DFT results

Task: estimate the PBEsol result for Ga5Al3Sb5As3 [Pm].
Answer: volume 26.8 Å³/atom

Task: estimate the PBEsol result for trigonal Fe3Al2Si [P-3m1].
Answer: calculated band gap 0.00 eV

Q: What does MACE-MPA-0 (machine-learned potential) give for orthorhombic Ti3ZrC3 [Cmcm] (remark: without LO-TO splitting)?
A: The highest zone-center phonon is 631 cm-1.

Q: What does PBEsol give for hexagonal Li4IrAuIn2 [P-6m2]?
A: The formation energy is -0.25 eV/atom.

Q: What does G0W0+BSE give for triclinic Ge3PO4F3 [P1]?
A: The binding energy of the lowest direct exciton is 1.296 eV, the energy of the lowest bright exciton is 5.907 eV and the refractive index at 589 nm with excitons is 1.779.

In the lab, USb2O6 (C2/m) shows a volume of 14.96 Å³/atom (diffraction).
Q: What does PBEsol give for USb2O6 [P-3m1]?
A: The volume is 13.1 Å³/atom.

Task: estimate the PBEsol result for tetragonal TiNbO4 [I-4m2] (+6.75% shear, axes [100] and [001]).
Answer: magnetic moment 0.09 μB/atom

Q: What does r2SCAN give for tetragonal SrAu3Sn [P4/nmm]?
A: The density of states within about 0.2 eV of the Fermi level is 0.413 states/eV per atom.

Q: What does MACE-MPA-0 (machine-learned potential) give for Ru2Co2Al7 [C2/m] (remark: doubtful: it relaxed to a cell whose proportions differ from the given one's by over 8%)?
A: The volume is 14.1 Å³/atom.

Q: What does rVV10 give for HfTiTe4 [P2/m]?
A: The formation energy is -0.70 eV/atom.

Task: estimate the PBEsol result for orthorhombic Pu [Fddd] ((010) plane strained biaxially by +3.6%).
Answer: density of states within about 0.2 eV of the Fermi level 2.114 states/eV per atom, mean Fermi velocity 2.394 10⁵ m/s, energy relative to the unstrained cell 53.79 meV/atom and mean in-plane stress, positive in tension 13.29 GPa

Q: What does SOGGA give for orthorhombic MgCrMn2B4 [Pmmm]?
A: The density of states within about 0.2 eV of the Fermi level is 0.451 states/eV per atom.

Task: estimate the PET-OMat-S (machine-learned potential) result for monoclinic PtGe3SSe3 [Cm].
Answer: shear modulus (Hill average) 11.91 GPa, Young's modulus (Hill average) 27.78 GPa, Poisson's ratio (Hill average) 0.166, longitudinal speed of sound in a polycrystal 2.281 km/s, transverse speed of sound in a polycrystal 1.444 km/s and elastic Debye temperature 162.2 K

Task: estimate the HSE06+D3 result for TiSHCl [R3m].
Answer: lattice constant a 3.240 Å, lattice constant c 19.26 Å, density 3.312 g/cm³ and mean distance to the nearest neighbour 2.168 Å

In experiments on unstrained Fe (fcc, Fm-3m), the ordered moment is 0.7 μB (for Fe, metastable fcc phase).
Task: estimate the PBEsol result for γ-Fe (uniaxial [110] strain of -0.5%).
Answer: density of states within about 0.2 eV of the Fermi level 1.611 states/eV per atom, mean Fermi velocity 3.786 10⁵ m/s, spin polarisation near the Fermi level -8.04 %, largest spin moment on one atom 0.384 μB, energy relative to the unstrained cell 0.431 meV/atom and uniaxial stress, positive in tension -2.617 GPa

When C6N6Se3 (Pbca) at ambient pressure is measured, the volume is 20.38 Å³/atom (diffraction).
Task: estimate the rVV10 result for monoclinic C6N6Se3 [P2_1] (P = 2 GPa).
Answer: volume 14.2 Å³/atom

Q: What does r2SCAN give for Ti5MoFe6 [Immm] (+3.6% uniaxial strain along [100]) (remark: doubtful)?
A: The density of states within about 0.4 eV of the Fermi level is 0.635 states/eV per atom, the spin polarisation near the Fermi level is 43.71 % and the largest spin moment on one atom is 1.275 μB.

Q: What does r2SCAN give for tetragonal Zr2NbSb [P4/mmm]?
A: The density of states within about 0.2 eV of the Fermi level is 0.557 states/eV per atom and the mean Fermi velocity is 4.256 10⁵ m/s.

Q: What does HSE06 give for monoclinic Ba2GeSe4 [P2_1/m] ((100) plane strained biaxially by +3%)?
A: The calculated band gap is 2.54 eV.

Q: What does HSE06 give for orthorhombic ordered ZnS0.25Se0.75 [Amm2] (-1.5% uniaxial deformation along [010], cell otherwise fixed)?
A: The calculated smallest direct gap is 2.573 eV.

Task: estimate the HISS result for tetragonal Cs2NiF5 [P4/mmm].
Answer: largest spin moment on one atom 0.882 μB

Task: estimate the PBEsol+DMFT result for CrPt [Pmma] (remark: not the ground state).
Answer: largest lasting moment of a d shell in the paramagnet 0.689 μB, largest instantaneous moment of a d shell 2.223 μB and mass enhancement of the quasiparticles 1.571

Q: What does PBEsol give for tetragonal NpAsS [P4/nmm] ((001) plane strained biaxially by +1%)?
A: The magnetic moment is 1.20 μB/atom.

Task: estimate the rVV10 result for triclinic C4H6O2Te2 [P-1].
Answer: lowest optical phonon at the zone centre (negative if imaginary) 38.49 cm⁻¹

Q: What does HSE06 give for orthorhombic YScGaN3 [Imm2] (P = 5 GPa)?
A: The calculated band gap is 1.98 eV.

Task: estimate the r2SCAN result for trigonal K2BaMnV2O8 [P-3m1] ((11-20) plane strained biaxially by +1%).
Answer: largest spin moment on one atom 4.466 μB, energy relative to the unstrained cell 1.119 meV/atom and mean in-plane stress, positive in tension 1.400 GPa

Task: estimate the MS-B86bl result for rhombohedral CdSnF6 [R-3].
Answer: formation energy -2.24 eV/atom

Task: estimate the PBEsol result for monoclinic ZrNb2VN4 [P2/m] (ferromagnetic (100) sheets with alternating magnetization).
Answer: density of states within about 0.4 eV of the Fermi level 0.548 states/eV per atom and largest spin moment on one atom 0.585 μB

Task: estimate the GFN1-xTB (tight binding) result for rhombohedral In5N4P [R3m].
Answer: volume 19.1 Å³/atom

Task: estimate the PBEsol result for rhombohedral NaIF6 [R-3m].
Answer: onset of strong absorption (10 per μm) 3.767 eV, reflectance at 589 nm 7.678 %, refractive index at 589 nm 1.767, extinction coefficient at 589 nm 0.000, refractive index at 193 nm 1.771 and extinction coefficient at 193 nm 0.812

Task: estimate the Stillinger-Weber (force field) result for tetragonal ordered Cd0.8Zn0.2Se [I-4].
Answer: volume 26.6 Å³/atom

When unstrained Ti2O3 (corundum type, R-3c) is measured, a = 5.148, c = 13.63 Å. When unstrained Ti2O3 (corundum, R-3c) is measured, the density is 4.574 g/cm³ (298 K, X-ray diffraction).
Task: estimate the r2SCAN result for alpha-Ti2O3 (uniaxial [1-100] strain of -1.5%).
Answer: lattice constant a 5.050 Å, lattice constant c 13.89 Å, density 4.624 g/cm³, mean distance to the nearest neighbour 2.006 Å, shortest distance from O to its first shell of neighbours 2.005 Å and longest distance from O to its first shell of neighbours 2.069 Å